ErMnO3 (P63cm): theory against experiment

Density. In the lab it is 7.282 g/cm³ (hexagonal, X-ray diffraction) and 7.2 g/cm³ (hexagonal, pycnometry). Calculations give 7.39 g/cm³ with r2SCAN+U.

Volume. Measurements give 12.32 Å³/atom (293 K, diffraction). Calculations give 12.57 Å³/atom with PBE+U and 12.14 Å³/atom with r2SCAN+U.

Lattice constant c. Measurements give 11.4 Å (hexagonal) and 11.408 Å (polycrystal, X-ray diffraction). Calculations give 11.5 Å with PBE+U.